{"compound": "YTiB4", "space_group": "Pmmm", "system": "1 + 1 superlattice", "method": "DFT-PBEsol", "average volume per atom [Å³/atom]": 10.1}
{"compound": "AlGa5P2As4", "space_group": "R3", "method": "GFN1-xTB (tight binding)", "arithmetic mean of the Voigt and Reuss shear moduli [GPa]": 31.32, "Young's modulus (Voigt–Reuss–Hill average) [GPa]": 79.23, "elastic constant C11 [GPa]": 103.4, "elastic constant C12 [GPa]": 37.84, "elastic constant C13 [GPa]": 24.52, "elastic constant C33 [GPa]": 124.7}
{"compound": "magnesium selenide (MgSe)", "space_group": "F-43m", "system": "at the lattice parameters of MgPo", "method": "DFT-PBEsol", "ε_s": 12.5}
{"compound": "orthorhombic copper germanium selenide", "space_group": "Imm2", "method": "DFT-PBEsol", "average volume per atom [Å³/atom]": 21.2, "experiment": "Cu2GeSe3 (Cc): volume = 21.48 Å³/atom (293 K, diffraction)"}
{"compound": "InSb", "space_group": "Cmcm", "system": "+3.6% biaxial strain in the (010) plane", "method": "DFT-HSE06", "near-Fermi-level density of states (DOS, window half-width ≈ 0.4 eV) [states/eV per atom]": 0.349, "strain energy per atom [meV atom⁻¹]": 13.16, "average in-plane stress (σ_xx + σ_yy)/2 (tensile > 0) [GPa]": 1.991}
{"compound": "ScAuGe", "space_group": "P63mc", "system": "+1% uniaxial strain along [11-20]", "method": "DFT-PBEsol", "remark": "doubtful", "electrical resistivity at 300 K [μΩ·cm]": 55.8, "experiment": "unstrained ScAuGe (P63mc): resistivity = 60 μΩ cm (polycrystal, 300 K)"}
{"compound": "Ga3In2As5", "space_group": "I-4m2", "method": "SevenNet-l3i5 (machine-learned potential)", "ΔE_f [eV per atom]": -0.29}
{"compound": "AgNa2Br3", "space_group": "Immm", "system": "at the lattice parameters of Na2AgCl3", "method": "DFT-PBEsol", "theoretical bandgap energy [eV]": 2.20}
{"compound": "AlInIr2", "space_group": "P4/mmm", "method": "DFT-HSE06", "ΔE_f [eV per atom]": -0.68}
{"compound": "Zr4N", "space_group": "Cmmm", "method": "DFT (LDA)", "ΔE_f [eV per atom]": -0.87}
{"compound": "Al5Sb3As2", "space_group": "Cm", "system": "biaxially strained by +0.75% in the (001) plane", "method": "DFT-HSE06", "lattice parameter a [Å]": 14.09, "unit-cell parameter b [Å]": 4.256, "lattice parameter c [Å]": 10.35, "density ρ [g cm⁻³]": 4.018, "mean nearest-neighbour distance [Å]": 2.554, "shortest Al–X distance (X in the first shell) [Å]": 2.475}
{"compound": "BiYO2Se", "space_group": "I4mm", "method": "DFT-PBEsol", "average ε_∞": 8.971, "static refractive index n(0) averaged over directions": 2.995, "refractive index difference n_e − n_o": -0.243}
{"compound": "SnPb3S4", "space_group": "R-3m", "system": "pressurized to 8 GPa", "method": "SG4", "remark": "without LO-TO splitting", "highest optical phonon frequency at Γ [cm⁻¹]": 263}
{"compound": "AlB3P4", "space_group": "Cm", "method": "DFT-PBEsol", "theoretical bandgap energy [eV]": 0.31}
{"compound": "ZnHg2Be3S6", "space_group": "P3m1", "system": "(0001) biaxial strain, ε_∥ = -3.6%, ε_⊥ = 0", "method": "DFT-r2SCAN", "strain energy per atom [meV atom⁻¹]": 25.66, "average in-plane stress (σ_xx + σ_yy)/2 (tensile > 0) [GPa]": -6.606}
{"compound": "K2PI5", "space_group": "I4mm", "method": "DFT-PBEsol", "electron effective mass [mₑ]": 0.46}